Calculated properties

formula; symmetry; theory; result; experiment
monoclinic cobalt(III) oxyhydroxide; P2_1/c; r2SCAN+rVV10; volume 6.8 Å³ per atom; CoO(OH) (P63/mmc): volume 7.77 Å³/atom (diffraction)
orthorhombic PtSnS (platinum tin sulfide); Pca2_1; r²SCAN; bulk modulus 126 GPa; -
tetragonal RbAuO (rubidium gold oxide); I4/mmm; PBE; "density 6.51 g/cm³; cohesive energy 3.16 eV/atom"; -
tetragonal intermetallic OsInGa2; P4_2nm; r²SCAN; "density 9.40 g/cm³; cohesive energy 4.22 eV/atom"; -
Ba(HF2)F; P42/mnm; G0W0@r2SCAN (with r2SCAN's spin-orbit coupling added); "theoretical least direct gap by G0W0 with spin-orbit coupling 9.95 eV; theoretical excess of the least direct gap over the band gap by G0W0 with spin-orbit coupling 0.00 eV"; -
KCo2As2; I4/mmm; r²SCAN; "density 5.33 g/cm³; energy above competing phases -53 meV/atom; cohesive energy 3.58 eV/atom; states at Fermi level 0.36 per eV per atom"; -
trigonal intermetallic Ni3ZnAl2; P-3m1; r²SCAN; net moment 0.00 μB per atom; -
orthorhombic ThTeCl2; Pnma; HSE06; theoretical band gap 2.33 eV; -
AgMnCl3; R3c; HSE06; theoretical band gap 4.42 eV; -
monoclinic AlNaB2O5; Cc; r²SCAN; theoretical band gap 5.61 eV; -
orthorhombic KSc2F7 (potassium scandium fluoride); Cmmm; PBE0; net moment 0.00 μB per atom; -
monoclinic Eu2BeH6 (europium beryllium hydride); C2; r²SCAN; net moment 1.56 μB per atom; -
Tl6MgO4; R3; HSE06; theoretical least direct gap 1.48 eV; -
orthorhombic Cs2As3 (cesium arsenide); Fmmm; PBE; theoretical least direct gap 0.47 eV; -
double perovskite TaYbBa2O6; -; r²SCAN; energy of formation -3.38 eV per atom; -
monoclinic Na3AgBi2O6 (sodium silver bismuth oxide); C2; HSE06; net moment 0.00 μB per atom; -